[HSE06] monoclinic Rb2GeSeTe (space group P2_1/m), on the lattice of K2GeSeTe: theoretical min. direct gap = 1.687 eV
[HSE06] FePdNi (space group I4mm) (remark: without LO-TO splitting): highest optical phonon frequency at Γ = 250 cm⁻¹
[r2SCAN+SOC] hexagonal Ti2S (space group P6_3/mmc): V/N = 16.1 Å^3/atom; vs observed: Ti2S (Pnnm): volume = 14.72 Å³/atom (diffraction)
[SCAN+rVV10] hexagonal Ru3Zn (space group P-6m2), +2% biaxial strain in the (10-10) plane, other dimensions held: N(E) within ~0.2 eV of E_F = 0.529 states/eV per atom, mean Fermi velocity ⟨v_F⟩ = 5.263 10⁵ m/s
[r2SCAN0] Cd5HgTe6 (space group P31m): E_mix (ref. CdTe and HgTe, both P63mc) = 0.750 meV atom⁻¹
[PET-OMat-S (machine-learned potential)] tetragonal In5Al2Sb7 (space group I-4m2) (remark: without LO-TO splitting): highest optical phonon frequency at Γ = 295 cm⁻¹
[r²SCAN] cubic Zr3FeO (space group Pm-3m) (remark: not the ground state; without LO-TO splitting): highest optical phonon frequency at Γ = 536 cm⁻¹
[HSE03] TaTiVCu (space group Ama2): N(E) within ~0.4 eV of E_F = 0.754 states/eV per atom, maximum zone-centre phonon frequency ω_max of the modelled cell = 350.5 cm⁻¹
[PBEsol] orthorhombic CuTlSSe (space group I2_12_12_1): formation energy = -0.23 eV atom⁻¹
[LDA] rhombohedral Ba4As2BrI (space group R-3m): C33 = 42.43 GPa, C44 = 23.43 GPa, ν (Hill average) = 0.278, longitudinal sound velocity v_l (polycrystalline) = 3.338 km/s, polycrystalline transverse sound velocity = 1.851 km/s, Debye temperature from elastic constants = 183.7 K
[HSE06] rhombohedral In3AlN3Sb (space group R3m): N(E) within ~0.2 eV of E_F = 0.123 states/eV per atom
[PET-OMat-S (machine-learned potential)] tetragonal Ti3RhCo2 (space group P4/mmm): C44 = 62.37 GPa, ν (Hill average) = 0.363, longitudinal sound velocity v_l (polycrystalline) = 5.515 km/s, polycrystalline transverse sound velocity = 2.554 km/s, Debye temperature from elastic constants = 356.7 K